Computed values

Crystal & Symmetry & Case & Functional & Result & experimental value \\
\hline
half-Heusler titanium nickel stannide & - & - & Boltzmann equation in r²SCAN & mean lattice thermal conductivity at 300 K by the Boltzmann equation in r2SCAN 17.69 W/(m K); lattice thermal conductivity in its worst direction at 300 K by the Boltzmann equation in r2SCAN 17.69 W/(m K); ratio of the best direction's lattice thermal conductivity to the worst's at 300 K by the Boltzmann equation in r2SCAN 1.00; mean width of the phonons, as a share of their frequency, at 300 K by the Boltzmann equation in r2SCAN 0.60 %; share of the lattice thermal conductivity that is tunnelling between modes at 300 K by the Boltzmann equation in r2SCAN 0.00 % & thermal conductivity = 8 W/(m K) (half-Heusler, 298 K, total, approximate, steady state) \\
CdTe2 & Pbca & temperature: 300 & Boltzmann equation in r²SCAN+rVV10 & mean lattice thermal conductivity at 300 K by the Boltzmann equation in r2SCAN 0.50 W/(m K); lattice thermal conductivity in its worst direction at 300 K by the Boltzmann equation in r2SCAN 0.47 W/(m K); ratio of the best direction's lattice thermal conductivity to the worst's at 300 K by the Boltzmann equation in r2SCAN 1.12; mean width of the phonons, as a share of their frequency, at 300 K by the Boltzmann equation in r2SCAN 7.64 %; share of the lattice thermal conductivity that is tunnelling between modes at 300 K by the Boltzmann equation in r2SCAN 37.24 % & - \\
MgBe3Se4 & I-42m & temperature: 300 & Boltzmann equation in r²SCAN & mean lattice thermal conductivity at 300 K by the Boltzmann equation in r2SCAN 26.52 W/(m K); lattice thermal conductivity in r2SCAN at 300 K in the worst direction 25.5 W/(m K); ratio of the best direction's lattice thermal conductivity to the worst's at 300 K by the Boltzmann equation in r2SCAN 1.06; mean width of the phonons, as a share of their frequency, at 300 K by the Boltzmann equation in r2SCAN 0.59 %; share of the lattice thermal conductivity that is tunnelling between modes at 300 K by the Boltzmann equation in r2SCAN 0.45 % & - \\
Al$_3$SbTe$_3$ & Amm2 & temperature: 300 & Boltzmann equation in r²SCAN+rVV10 & mean lattice thermal conductivity at 300 K by the Boltzmann equation in r2SCAN 3.81 W/(m K); lattice thermal conductivity in r2SCAN with dispersion forces at 300 K in the worst direction 2.01 W/(m K); ratio of the lattice thermal conductivity in r2SCAN with dispersion forces at 300 K in the best direction to that in the worst 3.2; mean width of the phonons, as a share of their frequency, in r2SCAN with dispersion forces at 300 K 1.0 %; share of the lattice thermal conductivity that is tunnelling between modes at 300 K by the Boltzmann equation in r2SCAN 1.00 % & - \\
AlN & Fm-3m & temperature: 300, grain: 20 & Boltzmann equation in r²SCAN & mean lattice thermal conductivity at 300 K by the Boltzmann equation in r2SCAN 75.32 W/(m K); lattice thermal conductivity in its worst direction at 300 K by the Boltzmann equation in r2SCAN 75.32 W/(m K); ratio of the best direction's lattice thermal conductivity to the worst's at 300 K by the Boltzmann equation in r2SCAN 1.00; mean width of the phonons, as a share of their frequency, at 300 K by the Boltzmann equation in r2SCAN 0.81 %; share of the lattice thermal conductivity that is tunnelling between modes at 300 K by the Boltzmann equation in r2SCAN 0.81 %; mean lattice thermal conductivity in r2SCAN at 300 K in grains of 20 nm 22.6 W/(m K) & AlN (P63mc): thermal conductivity = 170 W/(m K) (packaging material) \\
Ba$_6$SrTh(BO$_3$)$_6$ & R$\bar{3}$ & temperature: 300 & Boltzmann equation in r²SCAN & mean lattice thermal conductivity at 300 K by the Boltzmann equation in r2SCAN 0.81 W/(m K); lattice thermal conductivity in its worst direction at 300 K by the Boltzmann equation in r2SCAN 0.75 W/(m K); ratio of the best direction's lattice thermal conductivity to the worst's at 300 K by the Boltzmann equation in r2SCAN 1.25; mean width of the phonons, as a share of their frequency, at 300 K by the Boltzmann equation in r2SCAN 5.95 %; share of the lattice thermal conductivity that is tunnelling between modes at 300 K by the Boltzmann equation in r2SCAN 43.70 % & - \\
CsInSi7Te12 & P1 & temperature: 300 & Boltzmann equation in r²SCAN & mean lattice thermal conductivity at 300 K by the Boltzmann equation in r2SCAN 0.17 W/(m K); lattice thermal conductivity in its worst direction at 300 K by the Boltzmann equation in r2SCAN 0.15 W/(m K); ratio of the best direction's lattice thermal conductivity to the worst's at 300 K by the Boltzmann equation in r2SCAN 1.27; mean width of the phonons, as a share of their frequency, at 300 K by the Boltzmann equation in r2SCAN 4.85 %; share of the lattice thermal conductivity that is tunnelling between modes at 300 K by the Boltzmann equation in r2SCAN 45.79 % & - \\
SrPb$_3$Dy$_2$Ta$_2$O$_{12}$ & P2$_1$ & temperature: 300 & Boltzmann equation in r²SCAN & mean lattice thermal conductivity at 300 K by the Boltzmann equation in r2SCAN 1.26 W/(m K); lattice thermal conductivity in its worst direction at 300 K by the Boltzmann equation in r2SCAN 1.19 W/(m K); ratio of the best direction's lattice thermal conductivity to the worst's at 300 K by the Boltzmann equation in r2SCAN 1.17; mean width of the phonons, as a share of their frequency, in r2SCAN at 300 K 4.8 %; share of the lattice thermal conductivity that is tunnelling between modes in r2SCAN at 300 K 46 % & - \\
ordered MgHg$_{0.5}$Cd$_{0.5}$ZnAs$_2$ & I4$_1$cd & temperature: 300 & Boltzmann equation in r²SCAN & mean lattice thermal conductivity at 300 K by the Boltzmann equation in r2SCAN 0.47 W/(m K); lattice thermal conductivity in its worst direction at 300 K by the Boltzmann equation in r2SCAN 0.41 W/(m K); ratio of the best direction's lattice thermal conductivity to the worst's at 300 K by the Boltzmann equation in r2SCAN 1.24; mean width of the phonons, as a share of their frequency, in r2SCAN at 300 K 5.3 %; share of the lattice thermal conductivity that is tunnelling between modes in r2SCAN at 300 K 56 % & - \\
Sc2O3 & R-3c & temperature: 300 & Boltzmann equation in r²SCAN & mean lattice thermal conductivity at 300 K by the Boltzmann equation in r2SCAN 15.78 W/(m K); lattice thermal conductivity in its worst direction at 300 K by the Boltzmann equation in r2SCAN 15.71 W/(m K); ratio of the best direction's lattice thermal conductivity to the worst's at 300 K by the Boltzmann equation in r2SCAN 1.01; mean width of the phonons, as a share of their frequency, at 300 K by the Boltzmann equation in r2SCAN 1.38 %; share of the lattice thermal conductivity that is tunnelling between modes at 300 K by the Boltzmann equation in r2SCAN 2.99 % & Sc2O3 (Ia-3): thermal conductivity = 17 W/(m K) (polycrystal, 300 K) \\
BeGaNS & P3m1 & temperature: 300, grain: 20 & Boltzmann equation in r²SCAN & mean lattice thermal conductivity at 300 K by the Boltzmann equation in r2SCAN 74.00 W/(m K); lattice thermal conductivity in its worst direction at 300 K by the Boltzmann equation in r2SCAN 32.68 W/(m K); ratio of the best direction's lattice thermal conductivity to the worst's at 300 K by the Boltzmann equation in r2SCAN 2.90; mean width of the phonons, as a share of their frequency, at 300 K by the Boltzmann equation in r2SCAN 0.34 %; share of the lattice thermal conductivity that is tunnelling between modes at 300 K by the Boltzmann equation in r2SCAN 0.24 %; mean lattice thermal conductivity in r2SCAN at 300 K in grains of 20 nm 12.19 W/(m K) & - \\
orthorhombic magnesium germanium nitride & Pna2$_1$ & temperature: 300 & Boltzmann equation in r²SCAN & mean lattice thermal conductivity at 300 K by the Boltzmann equation in r2SCAN 65.50 W/(m K); lattice thermal conductivity in its worst direction at 300 K by the Boltzmann equation in r2SCAN 62.66 W/(m K); ratio of the best direction's lattice thermal conductivity to the worst's at 300 K by the Boltzmann equation in r2SCAN 1.08; mean width of the phonons, as a share of their frequency, at 300 K by the Boltzmann equation in r2SCAN 0.41 %; share of the lattice thermal conductivity that is tunnelling between modes at 300 K by the Boltzmann equation in r2SCAN 0.40 % & - \\